Computed values

Nb5 Ru6 Ta1 (Immm, No. 71), (010) surface plane, 10.3 Å film; r2SCAN+SOC (remark: doubtful: it includes the strain energy of another functional's geometry); surface energy: 2.8 J/m²
NaReF6 (Fm-3m), (001) surface, 8.4 Å film; PBEsol; magnetization M: 0.2 μ_B/atom
H4 Li3 Rh1 (Cmcm, No. 63), V_H⁰ defect (site 2 of 2), 48-atom cell, from the pure elements; MACE-MPA-0 (machine-learned potential); ΔEf: 1.2 eV
ZrNbW2N4 (P-6m2); r²SCAN; a-axis lattice constant: 2.943 angstrom; c-axis lattice parameter: 11.39 angstrom
Cu3 Pt12 W1 (P4/mmm, No. 123); PBEsol; a-axis lattice constant: 3.879 angstrom; c-axis lattice parameter: 15.32 angstrom
Ni2SiO4 (Fd-3m), Zr substituting for Ni, 1 in 16; r²SCAN; total magnetic moment per cell: 28 μ_B; maximum site-projected spin moment: 1.675 μ_B
Co4 Fe1 Si3 (Cmmm, No. 65); PBEsol; electronic DOS in a window of about ±0.4 eV centered on the Fermi energy: 0.781 states/eV per atom; spin polarisation of the electronic states near the Fermi level: -24.12 %; maximum site-projected spin moment: 1.367 μ_B; orbital magnetic moment of the most magnetic element: 0.046 μ_B; GH: 125.5 GPa; modulus of elasticity (Hill average): 321.2 GPa
PbSe2 (lead diselenide) (I4/mcm, No. 140), (100) surface plane, 6.4 Å film; r²SCAN; conduction band minimum below the vacuum level: 4.9 eV
Al1 Co2 Si2 (P-3m1, No. 164), In_Si defect, 1 in 18; PBEsol; substitution energy E_sub: 1.9 eV
Al1 Cu2 Te4 Zn1 (I-42m, No. 121), Al_Cu⁰ defect, 32-atom cell, from the pure elements; r²SCAN; ΔEf: -1.3 eV
Ag1 Cu5 Ni1 (R3m, No. 160); EAM (force field); elastic stiffness coefficient c44: 27.44 GPa; isotropic Poisson ratio (VRH): 0.384; longitudinal sound velocity vl (polycrystalline): 4.232 km/s; polycrystalline transverse sound velocity: 1.834 km/s; elastic-constant Debye temperature TD: 264.4 K
Ca4Zr3TaN8 (R-3m), W substituting for Zr, 1 in 6; PBEsol; electronic DOS in a window of about ±0.4 eV centered on the Fermi energy: 0.209 states/eV per atom
Ag1 Al2 Cu1 Te4 (I-42m, No. 121); PBEsol+D3(BJ); hole conductivity effective mass (directional harmonic mean): 0.206 mₑ
F4 O4 U1 W1, two-dimensional crystal; rVV10+SOC; vacuum work function: 8.2 eV
MnWO4 (manganese(II) tungstate) (P-1, No. 2), Cu_Mn defect, 1 in 6; HSE06; electronic DOS in a window of about ±0.4 eV centered on the Fermi energy: 0.065 states/eV per atom; spin polarisation of the electronic states near the Fermi level: -24.88 %; total magnetic moment per cell: 6.894 μ_B; maximum site-projected spin moment: 4.425 μ_B
Fe1 Mn2 (C2/m, No. 12); HSE06; calculated Eg: 0.0 eV
CaAu2Al (Pnma); PBEsol; calculated Eg: 0.0 eV
Cd4Hg2SSe5 (R3), neutral Hg vacancy (site 2 of 2), 24-atom cell; BEEF-vdW (remark: doubtful: the moment doesn't fit the electron count, so bands are partly filled on this k-mesh); total magnetic moment per cell: 1.389 μ_B; maximum site-projected spin moment: 0.159 μ_B
V4CrMn (P4/mmm), (110) surface, 8.1 Å film; HSE06 (remark: doubtful: it includes the strain energy of another functional's geometry); surface energy: 3.2 J/m²
MgZn2S3 (Imm2); r²SCAN; calculated Eg: 3.1 eV
Au1 Bi2 Sm1 (P4/nmm, No. 129), (100) surface plane, 4.6 Å film; PBEsol; vacuum work function: 3.7 eV
Ca1 La2 Zn1 (Immm, No. 71), (001) surface plane, 12.3 Å film; r2SCAN+SOC; vacuum work function: 2.6 eV
CaMnF6 (P312), Bi substituting for Ca, 1 in 6; r²SCAN; total magnetic moment per cell: 19 μ_B; maximum site-projected spin moment: 2.724 μ_B
Ru1 Zr4 (I4/m, No. 87), (100) surface plane, 11.7 Å film; r²SCAN; vacuum work function: 3.6 eV
Cd4ZnSe2Te3 (Imm2); BEEF-vdW; hole conductivity effective mass (directional harmonic mean): 0.182 mₑ
Cd3Se2Te (Cc), (010) surface, 3.8 Å film; PBEsol; surface energy: 0.2 J/m²
2H-gallium(III) antimonide; HSE06; calculated Eg: 0.7 eV [expt.: GaSb (P63mc): band gap 0.84 eV (nanostructure, monochromated valence EELS onset)]
Hf2 Nb1 Te6 (C2/m, No. 12); r2SCAN+D3(BJ); average distance between Hf and its 6 nearest neighbours: 2.865 angstrom
Pd2 Zn2 Zr1 (P4/mbm, No. 127); r²SCAN (remark: doubtful); electronic DOS in a window of about ±0.2 eV centered on the Fermi energy: 0.600 states/eV per atom
Ag1 S6 V3 (R-3, No. 148); PET-OMat-S (machine-learned potential); formation energy per atom: -0.8 eV atom⁻¹
MoAs2 (molybdenum diarsenide) (C2/m, No. 12), (110) surface plane, 12.1 Å film; HSE06 (remark: doubtful: it includes the strain energy of another functional's geometry); surface energy: 1.3 J/m²
LaCuO3 (Ama2), (010) surface, 19.0 Å film; r²SCAN; VBM depth below vacuum: 4.9 eV